ZnAl₂P₂I₂ [P1, #1] by hybrid DFT (HSE06) (remark: doubtful: it includes the strain energy of another functional's geometry) => energy difference ΔE with respect to the C2 arrangement having 50% dissimilar-atom pairs 11.94 meV per atom
NaBiSe₂ [R3̄m, #166] by DFT (r2SCAN) (remark: without LO-TO splitting) => top zone-centre optical mode 169 cm^-1
AlB₅N₆ [P3m1, #156] by r2SCAN+D3(BJ)-ATM+SOC => mean density of states in a window of roughly ±0.4 eV centred on EF 0.105 states/eV per atom
NaAlAsI [Fmmm, #69], ε_biax = +1% in the (010) plane, all other strains zero by DFT (PBEsol) => calculated VBM–CBM gap 0.99 eV
MoReS₃Se [Pmm2, #25], +1.2% shear deformation between [001] and [100] by PBE+D3(BJ) => mean density of states in a window of roughly ±0.4 eV centred on EF 0.428 states/eV per atom, strain energy Es 0.623 meV per atom, shearing stress (τ) 0.936 GPa
Bi₃Se₄ [R3̄m, #166], -0.8% [11̄00] uniaxial strain by r2SCAN+rVV10 => mean atomic volume 29.1 Å³ per atom; vs experiment: unstrained Bi3Se4 (R-3m): volume 29.67 Å³/atom (diffraction)
GeSiC2 [P3m1] by DFT (PBE) (remark: doubtful: it includes the strain energy of another functional's geometry) => ΔEf 0.10 eV/atom
GaScO₃ [R3̄, #148] by SevenNet-0 (machine-learned potential) (remark: without LO-TO splitting) => top zone-centre optical mode 635 cm^-1
zinc-blende InP [F4̄3m, #216], -1% [110] uniaxial strain by Vashishta (force field) (remark: without LO-TO splitting) => top zone-centre optical mode 324 cm^-1; vs experiment: unstrained InP (zinc blende (B3), F-43m): highest zone-centre phonon 306.9 cm⁻¹ (confocal micro-Raman)
zinc-blende BP, under biaxial strain of +0.75% in the (001) plane by r2SCAN+D3(BJ)-ATM => low-frequency dielectric constant 8.8; vs experiment: unstrained BP (zincblende, F-43m): static permittivity 11 (300 K)
CuCl2 [P4/mmm] by PBE+D3(BJ) => ΔEf -0.31 eV/atom; vs experiment: CuCl2 (C2/m): formation enthalpy -220.1 kJ/mol (298 K)
ZnSiO3 [Imm2], started as Cm by DFT (r2SCAN) => minimum optical phonon frequency ω_min at the Γ point (imaginary modes negative) 110.3 cm^-1, mean clamped-ion dielectric constant 3.752, polarization-averaged long-wavelength refractive index 1.937; vs experiment: ZnSiO3 (amorphous): refractive index 1.65 (at 589 nm)
GaSc4N5 [R3m] by PET-OMat-S (machine-learned potential) => mean atomic volume 14.1 Å³ per atom
Sn₂Si₂CGe₃ [R3m, #160], pressure: 3 GPa by DFT (r2SCAN) => mean density of states in a window of roughly ±0.2 eV centred on EF 0.172 states/eV per atom
GeSi2O6 [C2], +3% biaxial strain in the (001) plane, other dimensions held by DFT (r2SCAN) => me* 0.53 m_e
cubic BaCl₂ [Fm3̄m, #225] by GW (G0W0@PBE) => calculated VBM–CBM gap 7.73 eV
Zn₄S₃Se [Pm, #6], +1.5% [001] uniaxial strain by DFT (r2SCAN) => mean atomic volume 20.5 Å³ per atom
Mg₃CdF₈ [Cmmm, #65] by DFT (PBEsol) (remark: doubtful) => directional harmonic mean hole mass ⟨1/mh*⟩⁻¹ 1.554 m_e
NbMnCoAl [F4̄3m, #216], under biaxial strain of -1.5% in the (001) plane by MACE-MPA-0 (machine-learned potential) => mean atomic volume 13.1 Å³ per atom
NbWCN [P3m1, #156], under biaxial strain of +2.25% in the (0001) plane by DFT (PBE) => mean atomic volume 11.2 Å³ per atom
NbTa2 [P-3m1], on the lattice of NbW2 by DFT (PBE) => mean density of states in a window of roughly ±0.2 eV centred on EF 1.198 states/eV per atom
NaFe₂S₄ [P2/m, #10] by DFT (PBE) => density 3.350 g/cm3, average distance from each atom to its closest neighbor 2.369 Å, unit-cell parameter a 5.637 Å, length of lattice vector b 3.393 Å, unit cell dimension c 6.813 Å, conventional unit-cell parameter β 90.51 degrees
Cd2STe [R3m] by DFT (PBE) => mean atomic volume 31.2 Å³ per atom
perovskite CaRuO₃, -0.8% [100] uniaxial strain by DFT (PBEsol) => unit-cell parameter a 5.491 Å, length of lattice vector b 7.606 Å, unit cell dimension c 5.302 Å, density 5.674 g/cm3, average distance from each atom to its closest neighbor 2.036 Å, d_min(Ca–first shell) 2.268 Å; vs experiment: CaRuO3 (Pnma): a = 5.531, b = 7.646, c = 5.341 Å (diffraction, on the paper's own axes)
Ba₂ZrSnO₆ [P4/mmm, #123], -0.5% [100] uniaxial strain by DFT (r2SCAN) => unit cell dimension c 8.310 Å, density 6.658 g/cm3, average distance from each atom to its closest neighbor 2.242 Å, d_min(Ba–first shell) 2.919 Å, maximum first-shell Ba–neighbour separation r_max 2.971 Å, mean transverse strain ε_trans 0.112 %
Sb4Se3Te3 [Pm], -3% uniaxial strain along [100], other dimensions held by PBEsol0 => calculated minimum vertical band gap 1.444 eV
HgSnN2 [R3m], -2.4% uniaxial strain along [11-20] by DFT (PBEsol) => mean density of states in a window of roughly ±0.2 eV centred on EF 0.227 states/eV per atom, average Fermi velocity 1.730 10⁵ m/s, strain energy Es 2.028 meV per atom, longitudinal stress in uniaxial tension (+) or compression (−) -1.753 GPa
TiAl₃O₆ [R3, #146], under biaxial strain of +0.75% in the (0001) plane by DFT (PBEsol) => mean atomic volume 9.2 Å³ per atom
TlInSSe [R3m, #160] by AM05 (remark: without LO-TO splitting) => top zone-centre optical mode 223 cm^-1
ThGe₂ [I4₁/amd, #141], under biaxial strain of -2.25% in the (001) plane by DFT (r2SCAN) => out-of-plane strain ε⊥ for the (001) orientation 2.808 %
Mg₂InVO₆ [Cc, #9], under biaxial strain of +3% in the (001) plane by DFT (r2SCAN) => strain energy Es 9.743 meV per atom, average of the two in-plane principal stresses (tension taken as positive) 4.064 GPa
Nb₅VN₃ [Cm, #8], under biaxial strain of -0.75% in the (001) plane by DFT (PBE) => unit-cell parameter a 5.197 Å, length of lattice vector b 9.051 Å, unit cell dimension c 4.958 Å, density 7.941 g/cm3, average distance from each atom to its closest neighbor 2.099 Å, d_min(Nb–first shell) 2.123 Å